r²SCAN gives C5 Ta2 Ti2 V1 [R-3m] ((0001) biaxial strain, ε = +0.75%) a strain energy of 2.298 meV atom⁻¹ and a mean in-plane stress σ_∥ (positive = tensile) of 4.676 GPa. GFN1-xTB (tight binding) predicts that C6 Si5 Ta1 [P3m1] has an electronic DOS in a window of about ±0.4 eV centered on the Fermi energy of 0.242 states/eV per atom. HSE06@PBE gives Br1 Ge1 P1 Pb1 [Pmn21] (+2% biaxial (010) strain at constant perpendicular cell length) a calculated lowest direct bandgap of 1.429 eV. rVV10 gives C1 Ge1 Si2 [Cm] ((001) biaxial strain, ε = -0.5%) a unit cell dimension a of 14.88 Å, a unit cell dimension b of 3.177 Å, a cell length c of 6.391 Å, a mass per unit volume of 3.157 g/cm³, a nearest-neighbor distance averaged over all atoms of 1.976 Å and a shortest Si nearest-neighbour distance of 1.782 Å. PBE gives Se3 Te3 Ti2 V1 [P3m1] (keeping the Hf2VSe3Te3 lattice) a total magnetic moment per atom of 0.13 Bohr magnetons per atom. rSCAN predicts that Al1 Ga1 O3 [R3c] (remark: doubtful: it includes the strain energy of another functional's geometry) has a ΔE_f of -2.74 eV/atom. PET-OMAD-S (machine-learned potential) predicts that hafnium dioxide (HfO2) [P42/nmc] ((001) biaxial strain, ε = -1%) has a mean atomic volume of 10.7 Å³/atom. In the lab, unstrained HfO2 (P21/c) shows a volume of 11.53 Å³/atom (diffraction). MACE-MPA-0 (machine-learned potential) predicts that As4 Mg2 Si1 Sn1 [C2] has a ΔE_f of -0.30 eV/atom. MACE-MPA-0+D3(BJ) (machine-learned potential) predicts that ordered GaTe0.5Se0.5 [P3m1] (remark: without LO-TO splitting) has a highest phonon wavenumber at q = 0 (without LO–TO splitting) of 265 cm-1. r²SCAN predicts that Ca3 F8 Pb1 [P4/mmm] (shear strain of +1.8% between the [110] and [001] directions) has an electron effective mass m* of 1.29 m₀. PBE gives C1 Cr1 Si1 V2 [Cmcm] a maximum local spin moment of 0.920 Bohr magnetons. EAM (force field) gives Al5 Cu3 [Pm] (-1% strain applied along the [100] axis) a mean atomic volume of 15.0 Å³/atom.